| formula | symmetry | case | theory | result | experiment |
|---|---|---|---|---|---|
| Cr8NiZn | P4mm | - | DFT-PBE | computed band gap 0.0 eV | - |
| perovskite CsCaH3 | Pm-3m | - | DFT-PBE | computed smallest direct gap 3.16 eV | - |
| high-pressure hexagonal dilithium carbonate | - | - | PBE0 | computed band gap 6.7 eV | Li2CO3 (C2/c): optical gap = 7.5 eV (roughly, between 7.1 and 7.6 eV by the onset's assumed shape, at 295 K, by reflection electron energy loss spectroscopy) |
| Ti4Ta2Ni7 | R-3m | - | DFT-r2SCAN | crystallographic density Dx 9.35 g/cm³; energy relative to the most stable decomposition products 43 meV per atom; energy of cohesion 5.51 eV/atom; density of states at the Fermi level 0.97 per eV per atom | - |
| K2OsSbO6 | Imma | - | DFT-r2SCAN | magnetic moment 0.0 Bohr magnetons per atom | - |
| LiFeTiO4 | Imma | - | r²SCAN+rVV10 | magnetic moment 0.0 Bohr magnetons per atom | LiFeTiO4 (spinel, Fd-3m): saturation moment per atom = 0.011 μB (not the sample quenched from 1000 C) |
| PaO2I | C2/m | - | r²SCAN+rVV10 | formation enthalpy -3.0 eV/atom | - |
| KNi3P2 | P-3m1 | - | DFT (LDA) | magnetic moment 0.0 Bohr magnetons per atom | - |
| Tl3V2Br9 | P6_3/mmc | double counting: following, kelvin: 600 | PBEsol+DMFT at 600 K | relative spectral weight of the magnetic ions at the poorer edge of that gap 78 % | - |
| BaSO4 (barium sulphate) | Fm-3m | - | DFT-HSE06 | atomic volume 18 Å³ per atom | BaSO4 (Pnma): volume = 14.44 Å³/atom (diffraction) |
| RbSbSe2 | P21/c | - | r²SCAN+rVV10 | atomic volume 33 Å³ per atom | - |
| Rb2CoO3 | Cmcm | - | r²SCAN+U | crystallographic density Dx 3.87 g/cm³ | - |
| GeH4 | P212121 | - | r²SCAN+D4 | crystallographic density Dx 1.91 g/cm³; energy relative to the most stable decomposition products 100 meV per atom | - |
| KCoS2 | P2_1/c | - | DFT-r2SCAN | largest atom-resolved magnetic moment 2.11 μ_B; Js 0.00 T; Fermi-level spin polarization magnitude 0.0 %; ferromagnetic stabilization energy relative to the lowest competing magnetic order -185 meV per magnetic atom | - |
| MnTi2Cl6 | C2/m | - | r²SCAN+U+rVV10 | formation enthalpy -1.8 eV/atom | - |
| β-Ge3N4 | P63/m | - | DFT-r2SCAN | crystallographic density Dx 5.27 g/cm³; energy relative to the most stable decomposition products -155 meV per atom; energy of cohesion 4.56 eV/atom | Ge3N4 (phase not stated): density = 5.25 g/cm³ (300 K) |
| (CNCl)2(C2Cl4) | C2/m | - | r²SCAN+D4 | atomic volume 25 Å³ per atom | - |
| CrTi2O5 | Cmcm | - | r²SCAN+U | crystallographic density Dx 4.15 g/cm³; energy relative to the most stable decomposition products 43 meV per atom | - |
| Ra2IBr3 | Pmn2_1 | - | DD-RSH-CAM with spin-orbit coupling | computed DD-RSH-CAM minimum direct gap minus fundamental gap 0.00 eV | - |
| SrIr2Be2 | I4/mmm | - | DFT-PBE | crystallographic density Dx 9.14 g/cm³; energy of cohesion 5.16 eV/atom; density of states at the Fermi level 0.34 per eV per atom | - |
| VNiB | Pnma | - | DFT-r2SCAN | atomic volume 9 Å³ per atom | - |
| NdRu2Zn2B | P4/mmm | - | DFT-PBE | atomic volume 16 Å³ per atom | - |
| TlAuTe3 | C2/c | - | DD-r²SCANH with spin-orbit coupling | Eg^dir − Eg (DD-r2SCANH) 0.33 eV | - |
| La4Mn2Fe2O11 | P1 | - | DFT-r2SCAN | crystallographic density Dx 6.55 g/cm³; energy relative to the most stable decomposition products 86 meV per atom; energy of cohesion 6.10 eV/atom; density of states at the Fermi level 0.12 per eV per atom | - |
| CuNCl | P-3m1 | - | r²SCAN+D3 | computed Eg (freestanding monolayer) 1.91 eV | - |
| MgZn2AlN3 | P2/m | - | DFT-r2SCAN | magnetic moment 0.0 Bohr magnetons per atom | - |
| SrCuSi2O6 | P-1 | - | r²SCAN+rVV10 | crystallographic density Dx 3.78 g/cm³; energy relative to the most stable decomposition products 54 meV per atom; energy of cohesion 5.96 eV/atom | - |
| K2NbCl4F2 | C2/m | - | DFT-r2SCAN | dominant hopping parameter t for the frontier d bands 0.053 eV; variation in orbital energy among the frontier d orbitals 0.00 eV; frontier d-band width 0.44 eV; dimension of the network formed by the dominant hoppings tij 2 | - |
| NaCo2As3O10 | P-1 | - | PBEsol+DMFT at 600 K, paramagnetic | largest instantaneous local magnetic moment along one axis from DMFT 2.90 μ_B; maximum persistent local moment μ_loc (one Cartesian component, paramagnetic DMFT) 2.9 μ_B; paramagnetic DFT+DMFT gap 2.5 eV | - |
| Al8C3N4 | R-3m | - | DFT-PBE | atomic volume 11 Å³ per atom | volume = 10.93 Å³/atom (diffraction) |
| (H3O)CaF3 | R3c | - | DFT-PBE | crystallographic density Dx 2.31 g/cm³; energy relative to the most stable decomposition products 31 meV per atom; energy of cohesion 4.17 eV/atom | - |
| CuFeSeS | Cmm2 | - | DFT-r2SCAN | magnetic moment 0.0 Bohr magnetons per atom | - |